Calculated properties

[r2SCAN+rVV10 (on a learned potential's structures, which DFT didn't relax again where its forces were small, with any size correction from that potential's own relaxations)] Rb2SnCl6 (space group Fm-3m), ion: Rb, by: vacancy, directions: 1 (remark: here with no correction for the supercell's size): Em(V_Rb) along the lowest-barrier path = 1.34 eV
[r2SCAN+DMFT at 600 K with a fixed double counting] cubic gadolinium titanate (space group Fd-3m, cubic): relative DMFT spectral weight of the magnetic ions at the poorer gap edge (taken as 0 for no gap or a gap set by a wide band) = 0.00 %
[DFT (r2SCAN)] monoclinic Zr4Co2In4Pb (space group P2/m, monoclinic): V/N = 20.6 Å3/atom
[DFT (r2SCAN)] cubic manganese mononitride (space group F-43m, cubic): formation enthalpy = -0.44 eV atom⁻¹
[DFT (r2SCAN)] dehydrated hemimorphite (Zn4Si2O7(OH)2): formation enthalpy = -2.02 eV atom⁻¹
[r2SCAN+U] orthorhombic BWO (space group Aea2, orthorhombic): formation enthalpy = -1.84 eV atom⁻¹; vs experimental value: Bi2WO6 (Pca21): formation enthalpy -1441 kJ/mol, or -1.659 eV/atom (oxide-melt solution calorimetry)
[PBEsol+DMFT at 600 K with a fixed double counting, paramagnetic] rhombohedral Ti6GeN (space group R-3m, rhombohedral): paramagnetic DMFT band gap = 0.0 eV, DMFT mass enhancement = 1.21, γ_DMFT per f.u. = 10.9 mJ/(mol K²), largest unscreened (instantaneous) local moment along one axis within DMFT = 1.62 Bohr magnetons, largest screened local moment along one axis from paramagnetic DMFT = 0.12 Bohr magnetons
[r2SCAN+rVV10] hexagonal KTi3Bi5 (space group P6/mmm, hexagonal): formation enthalpy = -0.34 eV atom⁻¹